Computed values

Q: What does DFT (r2SCAN) give for Mg2Ni3GaH2 (magnesium nickel gallium hydride) (space group P4/mmm, no. 123)?
A: The formation energy is -0.23 eV/atom.

Task: estimate the spin-polarised G₀W₀@HSE06 result for Ag3Ni2F7 (space group Cm) (start: HSE06).
Answer: margin from the conduction edge up to the lowest empty d level by G0W0 from HSE06 2.51 eV

Task: estimate the DFT (r2SCAN) result for Sc3NiPt3 (space group R-3).
Answer: volume 16.9 Å³/atom

When YbPb (P4/mmm) is measured, the formation enthalpy is -130 kJ/mol (300 K, direct synthesis calorimetry).
Q: What does DFT (r2SCAN) give for intermetallic YbPb (space group P4/mmm, no. 123)?
A: The formation energy is -0.64 eV/atom.

Task: estimate the DFT (r2SCAN) result for EuH4B2O2 (space group P1, no. 1).
Answer: largest atomic moment 6.76 μB, magnetisation 0.99 T and lead of parallel spins over the best other order 2 meV per magnetic atom

Task: estimate the r2SCAN+rVV10 result for PaNS (space group P4/nmm, no. 129) (treated as non-magnetic).
Answer: formation energy -2.17 eV/atom

Q: What does r2SCAN linear response, Monte Carlo give for PbOs2O6 (lead osmium oxide) (space group P-31m, no. 162) (transition: Néel)?
A: The Néel temperature by linear response is 412 K.

Task: estimate the hybrid DFT (HSE06) result for KCuO (potassium copper oxide) (space group Cmcm, no. 63).
Answer: magnetic moment 0.00 μB/atom

Q: What does DFT (PBE) give for B2 MgLa?
A: The density is 4.34 g/cm³, the energy above competing phases is -22 meV/atom, the cohesive energy is 2.98 eV/atom and the states at Fermi level is 1.11 per eV per atom.

Task: estimate the r2SCAN+U result for NaNiFeF6 (sodium nickel iron fluoride) (space group R3, no. 146).
Answer: largest atomic moment 4.07 μB, magnetisation 0.31 T and lead of parallel spins over the best other order -85 meV per magnetic atom

Task: estimate the DFT (r2SCAN) result for intermetallic CaMn4Sn2 (space group P4_2/mnm, no. 136).
Answer: volume 20.7 Å³/atom

Q: What does r2SCAN+rVV10 give for RbC6F (space group P-3m1)?
A: The formation energy is -0.66 eV/atom.

Q: What does DFT (r2SCAN) give for LiIn5Se8 (lithium indium selenide) (space group P-42m, no. 111)?
A: The formation energy is -0.79 eV/atom.

Measurements on Ag2CdSnSe4 (orthorhombic, Cmc21) find a formation enthalpy of -300.8 kJ/mol (298 K, EMF).
Task: estimate the r2SCAN+rVV10 result for Ag2CdSnSe4 (space group Pmn21).
Answer: formation energy -0.39 eV/atom

Task: estimate the HSE06 under pressure (with r2SCAN's cells and pressures) result for CsCaSb (cesium calcium antimonide) (space group P4/nmm, no. 129).
Answer: HSE06 gap's slope with the logarithm of the volume -4.40 eV and least direct HSE06 gap's slope with the logarithm of the volume -4.67 eV

Task: estimate the DFT (r2SCAN) result for CsBiO2 (space group P21/c).
Answer: formation energy -1.41 eV/atom

Task: estimate the r2SCAN+rVV10 result for Eu2BS3Br (space group P21/m).
Answer: formation energy -1.75 eV/atom

Task: estimate the DFT (r2SCAN) result for Pt6Sb (space group P4/mmm).
Answer: volume 17.0 Å³/atom

Task: estimate the DFT (r2SCAN) result for C14 Be2Cr.
Answer: shear modulus 168 GPa and Young's modulus 346 GPa

Task: estimate the hybrid DFT (HSE06) result for KScC2O6 (space group R-3, no. 148).
Answer: calculated least direct gap 5.82 eV, density 2.60 g/cm³ and energy above competing phases -118 meV/atom

Experiment gives BCl3 (P63/m) a volume of 26.21 Å³/atom (diffraction).
Q: What does r2SCAN+rVV10 give for trichloroborane (space group P6_3/m, no. 176)?
A: The volume is 24.8 Å³/atom.

Q: What does DFT (r2SCAN) give for magnesium hexafluorozirconate (space group R-3, no. 148)?
A: The volume is 15.3 Å³/atom.

Task: estimate the DFT (PBE) result for TiNa2TeO6 (space group R3, no. 146).
Answer: formation energy -1.93 eV/atom

Q: What does DD-RSH-CAM with spin-orbit coupling give for Rb2CuInCl6 (space group Fm-3m)?
A: The calculated excess of the least direct gap over the band gap by DD-RSH-CAM is 0.00 eV.

Q: What does DFT (r2SCAN) give for Ta3B4C (space group P6_3/mmc, no. 194)?
A: The volume is 9.6 Å³/atom.

Q: What does DFT (r2SCAN) give for Mn5RhPd2 (space group I4/mmm)?
A: The largest atomic moment is 4.01 μB, the magnetisation is 1.35 T, the size of the spin polarisation at Fermi level is 2 % and the lead of parallel spins over the best other order is -67 meV per magnetic atom.

Q: What does r2SCAN+U give for iron(III) antimonate (space group Cm, no. 8)?
A: The formation energy is -1.68 eV/atom.

Q: What does r2SCAN+rVV10 give for Rb2LiInBr6 (rubidium lithium indium bromide) (space group Fm-3m, no. 225)?
A: The formation energy is -1.57 eV/atom.

Task: estimate the DFT (PBE) result for LiHoS2 (space group R-3m) (remark: 4f moments left out).
Answer: magnetic moment 0.00 μB/atom

Q: What does DFT (r2SCAN) give for RbBa2Nb3O10 (rubidium barium niobium oxide) (space group Cm, no. 8)?
A: The volume is 15.0 Å³/atom.

Task: estimate the DFT (PBEsol) result for Ni2OsC6N6 (space group P-31m, no. 162).
Answer: volume 12.5 Å³/atom

Q: What does DFT (r2SCAN) give for Ba4Fe3CrO8 (barium iron chromium oxide) (space group P-4, no. 81)?
A: The calculated band gap is 0.59 eV.